Computed values

O3-NaO2Rh | PBEsol (remark: without LO-TO splitting) | highest optical phonon frequency at Γ 516 1/cm
hcp Re, under an applied pressure of 2 GPa | PBE (remark: without LO-TO splitting) | highest optical phonon frequency at Γ 113 1/cm
CCaN2 (R-3m, #166), (0001)-plane biaxial strain: -0.75% | WC (remark: without LO-TO splitting) | highest optical phonon frequency at Γ 2064 1/cm [experiment: unstrained CCaN2 (R-3m): highest zone-centre phonon 2031 cm⁻¹ (powder, IR absorption)]
AsKSn (P63mc, #186) | rev-vdW-DF2 (remark: without LO-TO splitting) | highest optical phonon frequency at Γ 209 1/cm
ZrOS (P213) | PBEsol (remark: without LO-TO splitting) | highest optical phonon frequency at Γ 584 1/cm
ordered Sc0.5In0.5N (R3m, #160) | vdW-DF-cx (remark: without LO-TO splitting) | highest optical phonon frequency at Γ 583 1/cm
zinc-blende AlAs, +0.8% axial strain in the [001] direction | PBE+D3 (remark: without LO-TO splitting) | highest optical phonon frequency at Γ 351 1/cm [experiment: unstrained AlAs (zinc blende, F-43m): highest zone-centre phonon 363 cm⁻¹ (Raman)]
CuPd2Sb (P3m1, #156) | PET-OMat-S (machine-learned potential) (remark: without LO-TO splitting) | highest optical phonon frequency at Γ 209 1/cm
B20 CoSi (P213) | PBEsol (remark: without LO-TO splitting) | highest optical phonon frequency at Γ 441 1/cm [experiment: highest zone-centre phonon 420 cm⁻¹ (single crystal, infrared reflectivity)]
halite (ClNa), (001)-plane biaxial strain: -0.75% | r2SCAN (remark: without LO-TO splitting) | highest optical phonon frequency at Γ 192 1/cm [experiment: ClNa (Fm-3m): highest zone-centre phonon 164 cm⁻¹ (film, far-infrared transmission)]
BGa2P3 (P3m1, #156) | PET-OMAD-S (machine-learned potential) (remark: without LO-TO splitting) | highest optical phonon frequency at Γ 710 1/cm
ordered CoGe0.25Si0.75 (R3, #146) | PET-OMAD-S (machine-learned potential) (remark: without LO-TO splitting) | highest optical phonon frequency at Γ 421 1/cm
fluorite-type BaF2 | LDA (remark: without LO-TO splitting) | highest optical phonon frequency at Γ 258 1/cm [experiment: highest zone-centre phonon 240.9 cm⁻¹ (fluorite, single crystal, 300 K, Raman spectroscopy)]
CN2TiV2 (P-6m2, #187) | SevenNet-0 (machine-learned potential) (remark: without LO-TO splitting) | highest optical phonon frequency at Γ 595 1/cm
In2N3Sc (P-3m1, #164) | PBEsol (remark: without LO-TO splitting) | highest optical phonon frequency at Γ 584 1/cm
AuCu3-type Bi3La | PBEsol (remark: without LO-TO splitting) | highest optical phonon frequency at Γ 103 1/cm